We ran WC on ordered Li2Se0.25S0.75 [Pm-3m] and found that its ΔE_f is -1.37 eV/atom.

When Co2ZnSn [P4/mmm] is calculated with MACE-MPA-0 (machine-learned potential), the ΔE_f is 0.04 eV/atom.

We ran DFT (LDA) on AgCuSn [I4/mmm] (remark: doubtful: it includes the strain energy of another functional's geometry) and found that its ΔE_f is 0.10 eV/atom.

We ran PET-OMat-S (machine-learned potential) on ordered W0.25Mo0.75 [P4/mmm] and found that its ΔE_f is -0.01 eV/atom.

When Ni3Pb2S2 [R-3m] is calculated with RPBE, the ΔE_f is -0.24 eV/atom.

When Ag3Bi2InO6 [C2/m] is calculated with SevenNet-0 (machine-learned potential), the ΔE_f is -0.90 eV/atom.

When InGa5Al2As8 [Pm] is calculated with PET-OMat-S (machine-learned potential), the ΔE_f is -0.34 eV/atom.

We ran PET-OMat-S (machine-learned potential) on CoIr3Mn4Si4 [Pm] and found that its ΔE_f is -0.52 eV/atom.

We ran DFT (PBEsol) on HfSe3TeZr [Pm] (remark: doubtful: it includes the strain energy of another functional's geometry) and found that its ΔE_f is -1.21 eV/atom.

When ordered Ta0.25Nb0.75N [P-6m2] is calculated with DFT (PBEsol), the ΔE_f is -1.34 eV/atom.

When PtSSe3V [Pm] is calculated with DFT (LDA) (remark: doubtful: it includes the strain energy of another functional's geometry), the ΔE_f is -0.55 eV/atom.

When F8PbSn3 [Pm-3m] is calculated with PET-MAD-S 1.6 (machine-learned potential), the ΔE_f is -2.38 eV/atom.

We ran DFT (r2SCAN) on O8TaV3 [C2/m] (remark: doubtful: it includes the strain energy of another functional's geometry) and found that its ΔE_f is -2.79 eV/atom.

When Ga2NP [Pmn21] is calculated with SCAN (remark: doubtful: it includes the strain energy of another functional's geometry), the ΔE_f is -0.30 eV/atom.

We ran DFT (PBE) on B2 AuZn [Pm-3m] and found that its ΔE_f is -0.21 eV/atom. Experimentally, it has a formation enthalpy of -46.1 kJ/mol (298 K).

We ran PET-MAD-S 1.6 (machine-learned potential) on tetragonal F2Sn and found that its ΔE_f is -2.41 eV/atom. As measured, F2Sn (C2/c) has a formation enthalpy of -648.5 kJ/mol (298.15 K).

When B2MnV [Amm2] is calculated with DFT (LDA) (remark: doubtful: it includes the strain energy of another functional's geometry), the ΔE_f is -0.69 eV/atom.

We ran PET-OMat-S+D3(BJ) (machine-learned potential) on AlAs2In4Sb3 [R3m] and found that its ΔE_f is -0.07 eV/atom.

When Cd4MgO6Zn [Cm] is calculated with DFT (PBEsol), the ΔE_f is -1.38 eV/atom.

We ran WC on TiTaSi4 [P21/m] and found that its ΔE_f is -0.50 eV/atom.

When ordered Hf0.5Zr0.5C [Pmmn] is calculated with DFT (PBE) (remark: doubtful: it includes the strain energy of another functional's geometry), the ΔE_f is -0.99 eV/atom.

When a free-standing 2D crystal of α-OSn [P4/nmm] (1 layer thick) is calculated with DFT (PBEsol) (remark: doubtful: it includes the strain energy of another functional's geometry), the ΔE_f is -1.23 eV/atom.

We ran SevenNet-0 (machine-learned potential) on rutile-type O2Ru and found that its ΔE_f is -1.03 eV/atom. Measurements on it find a formation enthalpy of -305.1 kJ/mol (298 K, Kubaschewski thermochemical tables).

We ran DFT (LDA) on CoPtGeSi [Pm] (remark: doubtful: it includes the strain energy of another functional's geometry) and found that its ΔE_f is -0.52 eV/atom.